Calculated properties

crystal, space group, case, method, remark, result, experiment
Cu4ZnCdSi2S4Se4, P1, "+1% uniaxial strain along [010], other dimensions held", HSE06, -, computed minimum direct band gap 1.947 eV, -
Ba2SrI6, P-62m, +0.8% uniaxial strain along [11-20], HSE06, -, computed minimum direct band gap 3.791 eV; energy relative to the unstrained structure 0.194 meV per atom; longitudinal stress in uniaxial tension (+) or compression (−) 0.176 GPa, -
Se₂Sr₂Te, I4/mmm, -, PBE0, -, computed minimum direct band gap 2.776 eV; median energy of optical transitions 5.694 eV, -
O₉P₂Ti₂, P2₁/c, -0.8% uniaxial deformation along [010], HSE06, -, computed minimum direct band gap 4.835 eV, -
YBiO4, I41/amd, -1.6% biaxial strain in the (001) plane, HSE06, -, computed minimum direct band gap 2.456 eV, -
C₄H₁₀O, P1, at a pressure of 1.5 GPa, SCC-DFTB+LJ (tight binding), -, computed minimum direct band gap 11.20 eV, -
Cu2HgSc2S5, Cm, -, r2SCAN, -, computed minimum direct band gap 1.233 eV, -
C7H10O5, P21, at 2 GPa, DD-RSH-CAM, -, computed minimum direct band gap 9.418 eV, -
B₃InN₂P₂, -, two-dimensional crystal, N12-SX, -, computed minimum direct band gap 2.623 eV, -
Hf2SnSSe5, P3m1, -, r2SCAN0, -, computed minimum direct band gap 2.747 eV, -
Pb5MgSe3Te3, P3m1, -1.5% biaxial strain in the (11-20) plane, HSE06, -, computed minimum direct band gap 1.016 eV; energy relative to the unstrained structure 3.481 meV per atom; mean biaxial stress (tension positive) -1.248 GPa, -
Br₂CSe₄, Pna2₁, -, r2SCAN, -, computed minimum direct band gap 1.690 eV, -
C₂H₄N₄, P2₁/c, -, LDA, -, computed minimum direct band gap 4.635 eV, -
Ba6MoWO12, R-3, -, LDA, -, computed minimum direct band gap 2.603 eV, -
SrO2, Pnma, +0.8% biaxial strain in the (001) plane, LDA, -, computed minimum direct band gap 2.760 eV, -
Cu₂S₂SiTe₂Zn, C2, -, WC, -, computed minimum direct band gap 0.658 eV, -
magnesium iron hydride, Fm-3m, "[110], [001] shear strain component = +2.25%", GW (G0W0 from PBE), -, computed minimum direct band gap 2.956 eV, -
AsP₂Sr, P-1, lattice fixed to that of BaAsP₂, HSE06, -, computed minimum direct band gap 1.651 eV; Hill shear modulus 17.29 GPa; E_Hill 43.16 GPa; polycrystalline Poisson's ratio ν (Hill average) 0.248; polycrystalline longitudinal elastic wave velocity v_l 3.778 km/s; aggregate shear-wave velocity V_S 2.186 km/s, -
Mg₄STe₃, Amm2, -, M08-SO, -, computed minimum direct band gap 3.841 eV, -
AuCsS, Cmcm, -, r2SCANh, -, computed minimum direct band gap 2.925 eV, -
BiO₆Sr₂Ta, C2/m, lattice fixed to that of Ba₂BiTaO₆, HSE06@PBE, -, computed minimum direct band gap 3.814 eV, -
Cl₄Ge₂H₂, P2₁/c, -, HSE06+D3, -, computed minimum direct band gap 5.545 eV, -
Cu2CdPbS3Te, Cm, -, HISS, doubtful, computed minimum direct band gap 0.641 eV, -
CdSe₄Zn₃, I-42m, -, r2SCAN, -, computed minimum direct band gap 1.598 eV, "CdSe4Zn3 (alloy, F-43m): band gap = 2.46 eV (film, 15 K, photoluminescence)"
C₁₄H₄Br₁₀, P-1, at a pressure of 3 GPa, HSE06+D3, -, computed minimum direct band gap 3.623 eV; hole eff. mass (directional harmonic avg.) 1.969 m₀, -
C₆H₁₂Cl₂HgN₄S₃, P-1, -, DD-r2SCANH, -, computed minimum direct band gap 4.775 eV, -
BaF₁₀Ga₂Sr, C2, -, sX-LDA, -, computed minimum direct band gap 8.413 eV, -
CdMg₂Se₃, C2/m, -, revPBE0, -, computed minimum direct band gap 2.433 eV, -
Al₂As₂GaP, Imm2, "(100) biaxial strain, ε_∥ = -3%, ε_⊥ = 0", GW (G0W0 from PBEsol), -, computed minimum direct band gap 2.267 eV, -
Cd₂Hg₂S₇SeZn₄, Pm, "[010], [001] shear strain component = +3%", PBEsol, -, computed minimum direct band gap 0.634 eV, -
AlGaLi₂O₄, Pmn2₁, -, HSE06, -, computed minimum direct band gap 5.704 eV, -
lithium bismuthide, P6₃/mmc, -, HSE06, -, computed minimum direct band gap 1.413 eV, -